Calculated properties

ordered MoTe<sub>1.5</sub>S<sub>0.5</sub> [P3m1, trigonal]
functional: r²SCAN+rVV10
density-of-states mass of conduction electrons: 2.1 m_0
effective density of states for electrons at room temperature: 7.8e+19 cm^-3
splitting between the lowest and second-lowest conduction bands: 0.80 eV
effective mass of a hole (m*<sub>h</sub>): 1.2 m_0
m<sub>h</sub>* (DOS): 1.8 m_0
hole effective density of states (Nv) at room temperature: 6.2e+19 cm^-3

Ba<sub>3</sub>SnNb<sub>2</sub>O<sub>9</sub> [P-3m1, trigonal]
functional: r2SCAN
density-of-states mass of conduction electrons: 3.7 m_0
effective density of states for electrons at room temperature: 1.8e+20 cm^-3
splitting between the lowest and second-lowest conduction bands: 0.00 eV
effective mass of a hole (m*<sub>h</sub>): 0.59 m_0
m<sub>h</sub>* (DOS): 0.55 m_0
hole effective density of states (Nv) at room temperature: 1e+19 cm^-3

SrAu<sub>2</sub>P<sub>4</sub> [Fddd, orthorhombic]
functional: r2SCAN
density-of-states mass of conduction electrons: 0.63 m_0
effective density of states for electrons at room temperature: 1.3e+19 cm^-3
splitting between the lowest and second-lowest conduction bands: 0.68 eV
effective mass of a hole (m*<sub>h</sub>): 0.29 m_0
m<sub>h</sub>* (DOS): 1.7 m_0
hole effective density of states (Nv) at room temperature: 5.4e+19 cm^-3

Mg<sub>2</sub>VO<sub>2</sub>(BO<sub>3</sub>) [Pbam, orthorhombic]
functional: r²SCAN+U
density-of-states mass of conduction electrons: 10 m_0
effective density of states for electrons at room temperature: 8.1e+20 cm^-3
spacing of the two lowest conduction bands in the spin channel of the CBM: 0.00 eV
effective mass of a hole (m*<sub>h</sub>): 11 m_0
m<sub>h</sub>* (DOS): 12 m_0
hole effective density of states (Nv) at room temperature: 1e+21 cm^-3

Li<sub>3</sub>VCl<sub>6</sub> [C2, monoclinic]
functional: r²SCAN+U
density-of-states mass of conduction electrons: 4.8 m_0
effective density of states for electrons at room temperature: 2.6e+20 cm^-3
spacing of the two lowest conduction bands in the spin channel of the CBM: 1.42 eV
energy of the opposite-spin conduction band minimum above the CBM: 1.24 eV
effective mass of a hole (m*<sub>h</sub>): 4.8 m_0
m<sub>h</sub>* (DOS): 3.4 m_0

C8H20N2NiO6 [P21/c]
functional: r²SCAN+rVV10
density-of-states mass of conduction electrons: 14 m_0
effective density of states for electrons at room temperature: 1.3e+21 cm^-3
spacing of the two lowest conduction bands in the spin channel of the CBM: 0.00 eV
energy of the opposite-spin conduction band minimum above the CBM: 1.16 eV
effective mass of a hole (m*<sub>h</sub>): 8.9 m_0
m<sub>h</sub>* (DOS): 5.7 m_0

C<sub>7</sub>H<sub>7</sub>Cl<sub>2</sub>CuNO [P-1, triclinic]
functional: r²SCAN+rVV10
density-of-states mass of conduction electrons: 14 m_0
effective density of states for electrons at room temperature: 1.3e+21 cm^-3
spacing of the two lowest conduction bands in the spin channel of the CBM: 0.00 eV
energy of the opposite-spin conduction band minimum above the CBM: 0.36 eV
effective mass of a hole (m*<sub>h</sub>): 19 m_0
m<sub>h</sub>* (DOS): 10 m_0

MgMn<sub>2</sub>SnO<sub>6</sub> [R3, rhombohedral]
functional: r²SCAN+U
density-of-states mass of conduction electrons: 3.4 m_0
effective density of states for electrons at room temperature: 1.6e+20 cm^-3
spacing of the two lowest conduction bands in the spin channel of the CBM: 0.35 eV
energy of the opposite-spin conduction band minimum above the CBM: 1.33 eV
effective mass of a hole (m*<sub>h</sub>): 1.4 m_0
m<sub>h</sub>* (DOS): 2.4 m_0

Pr<sub>2</sub>MoO<sub>6</sub> [I4<sub>1</sub>/acd, tetragonal]
functional: r2SCAN
density-of-states mass of conduction electrons: 5.3 m_0
effective density of states for electrons at room temperature: 3.1e+20 cm^-3
splitting between the lowest and second-lowest conduction bands: 0.00 eV
effective mass of a hole (m*<sub>h</sub>): 2.5 m_0
m<sub>h</sub>* (DOS): 9.9 m_0
hole effective density of states (Nv) at room temperature: 7.8e+20 cm^-3

CsMo<sub>4</sub>O<sub>4</sub>(P<sub>3</sub>O<sub>10</sub>)(P<sub>2</sub>O<sub>7</sub>)<sub>2</sub> [P-1, triclinic]
functional: r²SCAN+U
density-of-states mass of conduction electrons: 16 m_0
effective density of states for electrons at room temperature: 1.6e+21 cm^-3
spacing of the two lowest conduction bands in the spin channel of the CBM: 0.00 eV
effective mass of a hole (m*<sub>h</sub>): 26 m_0
m<sub>h</sub>* (DOS): 8.4 m_0
hole effective density of states (Nv) at room temperature: 6.1e+20 cm^-3

CdF8GeLi2 [Cmmm, no. 65]
functional: r2SCAN
density-of-states mass of conduction electrons: 0.64 m_0
effective density of states for electrons at room temperature: 1.3e+19 cm^-3
splitting between the lowest and second-lowest conduction bands: 2.52 eV
effective mass of a hole (m*<sub>h</sub>): 1.9 m_0
m<sub>h</sub>* (DOS): 7.0 m_0
hole effective density of states (Nv) at room temperature: 4.7e+20 cm^-3

LiTlNd<sub>2</sub>Mo<sub>4</sub>O<sub>16</sub> [C2/c, monoclinic]
functional: r2SCAN
density-of-states mass of conduction electrons: 8.5 m_0
effective density of states for electrons at room temperature: 6.2e+20 cm^-3
splitting between the lowest and second-lowest conduction bands: 0.00 eV
effective mass of a hole (m*<sub>h</sub>): 4.0 m_0
m<sub>h</sub>* (DOS): 6.5 m_0
hole effective density of states (Nv) at room temperature: 4.1e+20 cm^-3

C<sub>8</sub>H<sub>10</sub>O<sub>4</sub> [P2<sub>1</sub>/c, monoclinic]
functional: r²SCAN+rVV10
density-of-states mass of conduction electrons: 3.6 m_0
effective density of states for electrons at room temperature: 1.7e+20 cm^-3
splitting between the lowest and second-lowest conduction bands: 0.00 eV
effective mass of a hole (m*<sub>h</sub>): 6.2 m_0
m<sub>h</sub>* (DOS): 5.9 m_0
hole effective density of states (Nv) at room temperature: 3.6e+20 cm^-3

Ca<sub>2</sub>NiCoN<sub>2</sub> [Pmmm, orthorhombic]
functional: r2SCAN
density-of-states mass of conduction electrons: 1.0 m_0
effective density of states for electrons at room temperature: 2.7e+19 cm^-3
spacing of the two lowest conduction bands in the spin channel of the CBM: 0.13 eV
effective mass of a hole (m*<sub>h</sub>): 2.2 m_0
m<sub>h</sub>* (DOS): 3.3 m_0
hole effective density of states (Nv) at room temperature: 1.5e+20 cm^-3

VCl<sub>5</sub> [P-1, triclinic]
functional: r²SCAN+rVV10
density-of-states mass of conduction electrons: 12 m_0
effective density of states for electrons at room temperature: 9.8e+20 cm^-3
splitting between the lowest and second-lowest conduction bands: 0.00 eV
effective mass of a hole (m*<sub>h</sub>): 4.2 m_0
m<sub>h</sub>* (DOS): 6.3 m_0
hole effective density of states (Nv) at room temperature: 3.9e+20 cm^-3

Rb2NdPuTe4 [P2/m]
functional: r²SCAN+rVV10
density-of-states mass of conduction electrons: 12 m_0
effective density of states for electrons at room temperature: 1.1e+21 cm^-3
spacing of the two lowest conduction bands in the spin channel of the CBM: 0.00 eV
effective mass of a hole (m*<sub>h</sub>): 1.9 m_0
m<sub>h</sub>* (DOS): 1.8 m_0
hole effective density of states (Nv) at room temperature: 5.8e+19 cm^-3

MgMnSiO<sub>5</sub> [P-1, triclinic]
functional: r²SCAN+U
density-of-states mass of conduction electrons: 7.1 m_0
effective density of states for electrons at room temperature: 4.8e+20 cm^-3
spacing of the two lowest conduction bands in the spin channel of the CBM: 0.20 eV
effective mass of a hole (m*<sub>h</sub>): 6.7 m_0
m<sub>h</sub>* (DOS): 10 m_0
hole effective density of states (Nv) at room temperature: 8.5e+20 cm^-3

Y<sub>2</sub>(CO<sub>3</sub>)<sub>3</sub> [I2<sub>1</sub>3, cubic]
functional: r2SCAN
density-of-states mass of conduction electrons: 12 m_0
effective density of states for electrons at room temperature: 1e+21 cm^-3
splitting between the lowest and second-lowest conduction bands: 0.00 eV
effective mass of a hole (m*<sub>h</sub>): 6.9 m_0
m<sub>h</sub>* (DOS): 8.0 m_0
hole effective density of states (Nv) at room temperature: 5.7e+20 cm^-3

La<sub>2</sub>ZnNiO<sub>6</sub> [C2/m, monoclinic]
functional: r²SCAN+U
density-of-states mass of conduction electrons: 0.97 m_0
effective density of states for electrons at room temperature: 2.4e+19 cm^-3
splitting between the lowest and second-lowest conduction bands: 1.45 eV
effective mass of a hole (m*<sub>h</sub>): 1.3 m_0
m<sub>h</sub>* (DOS): 3.8 m_0
hole effective density of states (Nv) at room temperature: 1.8e+20 cm^-3

C<sub>10</sub>H<sub>4</sub>I<sub>2</sub>O<sub>3</sub> [P-1, triclinic]
functional: r²SCAN+rVV10
density-of-states mass of conduction electrons: 4.8 m_0
effective density of states for electrons at room temperature: 2.6e+20 cm^-3
splitting between the lowest and second-lowest conduction bands: 0.10 eV
effective mass of a hole (m*<sub>h</sub>): 2.7 m_0
m<sub>h</sub>* (DOS): 4.7 m_0
hole effective density of states (Nv) at room temperature: 2.6e+20 cm^-3

Rb3Pa2UN6 [C2/m]
functional: r2SCAN
density-of-states mass of conduction electrons: 1.0 m_0
effective density of states for electrons at room temperature: 2.5e+19 cm^-3
spacing of the two lowest conduction bands in the spin channel of the CBM: 0.25 eV
energy of the opposite-spin conduction band minimum above the CBM: 0.16 eV
effective mass of a hole (m*<sub>h</sub>): 35 m_0
m<sub>h</sub>* (DOS): 16 m_0

Ag<sub>2</sub>Sb<sub>2</sub>S<sub>5</sub> [P-1, triclinic]
functional: r2SCAN
density-of-states mass of conduction electrons: 0.35 m_0
effective density of states for electrons at room temperature: 5.2e+18 cm^-3
splitting between the lowest and second-lowest conduction bands: 0.60 eV
effective mass of a hole (m*<sub>h</sub>): 0.65 m_0
m<sub>h</sub>* (DOS): 0.83 m_0
hole effective density of states (Nv) at room temperature: 1.9e+19 cm^-3

RbSr<sub>2</sub>AtO<sub>6</sub> [R-3, rhombohedral]
functional: r2SCAN
density-of-states mass of conduction electrons: 0.78 m_0
effective density of states for electrons at room temperature: 1.7e+19 cm^-3
splitting between the lowest and second-lowest conduction bands: 3.38 eV
effective mass of a hole (m*<sub>h</sub>): 4.9 m_0
m<sub>h</sub>* (DOS): 9.1 m_0
hole effective density of states (Nv) at room temperature: 6.9e+20 cm^-3

CaMg<sub>2</sub>Bi<sub>2</sub> [P-3m1, trigonal]
functional: r²SCAN+rVV10
density-of-states mass of conduction electrons: 1.1 m_0
effective density of states for electrons at room temperature: 2.8e+19 cm^-3
splitting between the lowest and second-lowest conduction bands: 0.75 eV
effective mass of a hole (m*<sub>h</sub>): 0.28 m_0
m<sub>h</sub>* (DOS): 0.41 m_0
hole effective density of states (Nv) at room temperature: 6.5e+18 cm^-3
measured: hole mass = 0.46 m_e (single crystal, density-of-states mass from room-temperature Seebeck and Hall data)

Sr<sub>2</sub>ScUO<sub>6</sub> [P2<sub>1</sub>/c, monoclinic]
functional: r²SCAN+U
density-of-states mass of conduction electrons: 1.8 m_0
effective density of states for electrons at room temperature: 6.1e+19 cm^-3
spacing of the two lowest conduction bands in the spin channel of the CBM: 0.00 eV
energy of the opposite-spin conduction band minimum above the CBM: 0.18 eV
m<sub>h</sub>* (DOS): 32 m_0
hole effective density of states (Nv) at room temperature: 4.6e+21 cm^-3

zavaritskite (BiOF) [P4/nmm]
functional: r2SCAN
density-of-states mass of conduction electrons: 0.51 m_0
effective density of states for electrons at room temperature: 9.3e+18 cm^-3
splitting between the lowest and second-lowest conduction bands: 1.14 eV
effective mass of a hole (m*<sub>h</sub>): 2.7 m_0
m<sub>h</sub>* (DOS): 8.2 m_0
hole effective density of states (Nv) at room temperature: 5.9e+20 cm^-3

LiAgPa<sub>2</sub>O<sub>6</sub> [R3, rhombohedral]
functional: r2SCAN
density-of-states mass of conduction electrons: 2.4 m_0
effective density of states for electrons at room temperature: 9.5e+19 cm^-3
splitting between the lowest and second-lowest conduction bands: 0.33 eV
effective mass of a hole (m*<sub>h</sub>): 3.7 m_0
m<sub>h</sub>* (DOS): 11 m_0
hole effective density of states (Nv) at room temperature: 9.3e+20 cm^-3

C<sub>22</sub>H<sub>20</sub>N<sub>6</sub>O<sub>10</sub>Zn [P-1, triclinic]
functional: r²SCAN+rVV10
density-of-states mass of conduction electrons: 2.5 m_0
effective density of states for electrons at room temperature: 9.7e+19 cm^-3
splitting between the lowest and second-lowest conduction bands: 0.74 eV
effective mass of a hole (m*<sub>h</sub>): 2.6 m_0
m<sub>h</sub>* (DOS): 3.7 m_0
hole effective density of states (Nv) at room temperature: 1.8e+20 cm^-3

Ag<sub>2</sub>CrO<sub>4</sub> [I-42m, tetragonal]
functional: r2SCAN
density-of-states mass of conduction electrons: 0.90 m_0
effective density of states for electrons at room temperature: 2.1e+19 cm^-3
splitting between the lowest and second-lowest conduction bands: 0.82 eV
effective mass of a hole (m*<sub>h</sub>): 2.5 m_0
m<sub>h</sub>* (DOS): 5.3 m_0
hole effective density of states (Nv) at room temperature: 3e+20 cm^-3

Bi<sub>2</sub>ScRhO<sub>6</sub> [P2<sub>1</sub>/c, monoclinic]
functional: r2SCAN
density-of-states mass of conduction electrons: 0.96 m_0
effective density of states for electrons at room temperature: 2.3e+19 cm^-3
splitting between the lowest and second-lowest conduction bands: 0.00 eV
effective mass of a hole (m*<sub>h</sub>): 1.6 m_0
m<sub>h</sub>* (DOS): 3.2 m_0
hole effective density of states (Nv) at room temperature: 1.4e+20 cm^-3

Mg<sub>4</sub>TiN<sub>4</sub> [P-1, triclinic]
functional: r2SCAN
density-of-states mass of conduction electrons: 0.52 m_0
effective density of states for electrons at room temperature: 9.4e+18 cm^-3
splitting between the lowest and second-lowest conduction bands: 0.71 eV
effective mass of a hole (m*<sub>h</sub>): 3.6 m_0
m<sub>h</sub>* (DOS): 4.9 m_0
hole effective density of states (Nv) at room temperature: 2.8e+20 cm^-3

MoO6Sr2Ti [C2/m, no. 12]
functional: r²SCAN+U
density-of-states mass of conduction electrons: 0.98 m_0
effective density of states for electrons at room temperature: 2.4e+19 cm^-3
spacing of the two lowest conduction bands in the spin channel of the CBM: 0.53 eV
effective mass of a hole (m*<sub>h</sub>): 4.8 m_0
m<sub>h</sub>* (DOS): 15 m_0
hole effective density of states (Nv) at room temperature: 1.4e+21 cm^-3